DFT results

With GLLB-SC, we obtain for SiH8 (I-4m2) (at p = 1 GPa) (remark: doubtful) a conduction-band effective mass of 1.15 mₑ.

Calculations on tetragonal BIT with MACE-MPA-0+D3(BJ) (machine-learned potential) yield a V/N of 12.6 A^3/atom. When Bi4Ti3O12 (Fmmm) is measured, the volume is 12.97 Å³/atom (diffraction).

Calculations on Pb3CdS4 (R-3m) with PBEsol yield a hole conductivity effective mass (directional harmonic mean) of 0.284 mₑ, an arithmetic mean of the Voigt and Reuss shear moduli of 26.49 GPa, an aggregate Young's modulus Y (VRH) of 70.02 GPa, an elastic tensor component C11 of 96.19 GPa and an elastic tensor component C12 of 49.53 GPa.

With HSE06, we obtain for RaPdCl6 (R-3m) (remark: doubtful) a conduction-band effective mass of 0.56 mₑ.

With r2SCAN+SOC, we obtain for HfPd8 (I4/mmm) (+3% [001] uniaxial strain) a V/N of 15.4 A^3/atom.

With LDA, we obtain for NaHTe (P2_1/m) a V/N of 21.7 A^3/atom.

With PET-OMAD-S (machine-learned potential), we obtain for CdIn2SiO6 (R3) (+3% [0001] uniaxial strain) a V/N of 11.4 A^3/atom.

Calculations on Ag2Sb2MnSe6 (C2) (C2-ordered, unlike-pair fraction 67%) with MACE-MPA-0 (machine-learned potential) yield a V/N of 24.6 A^3/atom.

With WC, we obtain for TiPt4Cu (F-43m) a mean density of states in a window of roughly ±0.2 eV centred on EF of 0.564 states/eV per atom.

Calculations on WC-type zirconium monotelluride with HSE06 yield a formation energy of -1.10 eV atom⁻¹.

With PET-OMat-S (machine-learned potential), we obtain for Hf6AlGaN (P3m1) (remark: without LO-TO splitting) a highest Γ-point phonon frequency of 497 cm⁻¹.

Calculations on PbTiAs2O8 (P-3) (at the lattice parameters of BaTiAs2O8) with HSE06+BSE yield a lowest direct exciton binding energy of 0.822 eV, a lowest bright exciton energy of 3.704 eV, a photon energy at which the absorption coefficient reaches 10 μm⁻¹ of 3.741 eV, a 589 nm reflectivity of 14.27 % and a refractive index at 589 nm of 2.214.

Calculations on RePt6Zn (P4/mmm) with rMGGAC yield a mean density of states in a window of roughly ±0.2 eV centred on EF of 0.701 states/eV per atom.

Calculations on B1 rubidium fluoride with PBEsol yield a computed minimum direct band gap of 5.746 eV. When it is measured, the band gap is 10.3 eV (NaCl structure).

With SCAN, we obtain for Rb2K2CdBi2 (R-3m) ((10-10) plane strained biaxially by +2%) a computed minimum direct band gap of 0.536 eV.

Calculations on K3BrI2 (Imm2) with PBEsol (remark: without LO-TO splitting) yield a highest Γ-point phonon frequency of 121 cm⁻¹.

Calculations on TiCo (Pnma) with HISS (remark: doubtful: it relaxed to a cell whose proportions differ from the given one's by over 8%) yield a mean density of states in a window of roughly ±0.2 eV centred on EF of 0.276 states/eV per atom.

Calculations on Sr8Sn3GeP8 (P1) with r²SCAN (remark: doubtful) yield a hole conductivity effective mass (directional harmonic mean) of 1.054 mₑ.

Calculations on ZrCo6Ge4Si2 (P-6m2) ((0001) plane strained biaxially by +2%) with r²SCAN yield a cell length a of 5.074 Å, a cell length c of 7.515 Å, a mass density of 7.843 g/cm³, an average nearest-neighbour interatomic distance of 2.397 Å, a shortest bond length from Zr to its first coordination sphere of 2.561 Å and a longest Zr–neighbour distance in the first coordination sphere of 3.158 Å.

With r²SCAN, we obtain for Cs2UO2Cl4 (C2/m) (+3% biaxial strain in the (010) plane) a longest Cs–neighbour distance in the first coordination sphere of 3.856 Å and an εzz (z normal to the (010) plane) of -2.175 %.

Calculations on Y2ZnSnO6 (C2/m) (at p = 2.5 GPa) with PBEsol yield a computed band gap of 2.60 eV.

With PBEsol, we obtain for Sc6MoO12 (R-3) an elastic tensor component C13 of 115.6 GPa, an elastic tensor component C33 of 314.5 GPa, an elastic tensor component C44 of 93.12 GPa, a Poisson's ratio from the Hill-averaged bulk and shear moduli of 0.311, a polycrystalline P-wave velocity of 7.941 km/s and a speed of sound (shear waves, polycrystal) of 4.162 km/s.

Calculations on Ag2Sb2MnS6 (C2/m) with r²SCAN yield a polycrystalline P-wave velocity of 4.143 km/s, a speed of sound (shear waves, polycrystal) of 2.138 km/s and a ΘD (elastic) of 257.9 K.

With PBEsol, we obtain for Nb5B6 (Cmmm) ((001) plane strained biaxially by +0.5%) a V/N of 10.7 A^3/atom.

With PET-OMat-S (machine-learned potential), we obtain for TaTiSi4 (P2/c) ((100) plane strained biaxially by -1.5%) a V/N of 14.1 A^3/atom.

Calculations on CoIrGe2 (P2_1) with mBEEF (remark: doubtful: it includes the strain energy of another functional's geometry) yield a formation energy of -0.19 eV atom⁻¹.

Calculations on CsKNH5 (Cm) with HSE06 (remark: doubtful) yield a hole conductivity effective mass (directional harmonic mean) of 7.022 mₑ.

Calculations on TiMnCo4 (F-43m) with TPSS (remark: doubtful) yield a magnetic moment of 1.41 μB/atom.

Calculations on TaMnNi5Rh (Pmmm) (+1.6% [010] uniaxial strain) with r²SCAN yield a V/N of 12.2 A^3/atom.

Calculations on Ti3Ru2Ir (P4/mmm) with r²SCAN yield a V/N of 14.6 A^3/atom.

Calculations on CrV2WN4 (P-6m2) (-1.5% uniaxial strain along [0001]) with PET-OMat-S (machine-learned potential) yield an energy difference ΔE with respect to the unstrained lattice of 4.582 meV atom⁻¹ and a σ_uniaxial (tensile > 0) of -11.16 GPa.

Calculations on UAsTe (P4/nmm) ((001) plane strained biaxially by +3%) with LDA yield a magnetic moment of 0.70 μB/atom. Experiment gives unstrained UAsTe (I4/mmm) a saturation moment per atom of 0.43 μB (magnetization).